crystal & symmetry & theory & atomic volume [A^3/atom] & experiment \\
\hline
SrCuS2O6 & P-1 & DFT (r2SCAN) & 13.5 & - \\
MnPdGe$_2$ & Cmc2$_1$, no. 36 & DFT (r2SCAN) & 17.3 & - \\
BaFe$_2$O$_4$ & Cc, no. 9 & r2SCAN+U & 14.7 & BaFe2O4 (Cmc21): volume = 15.47 Å³/atom (diffraction) \\
Au$_2$RuO$_3$ & P6/mmm, no. 191 & DFT (r2SCAN) & 14.6 & - \\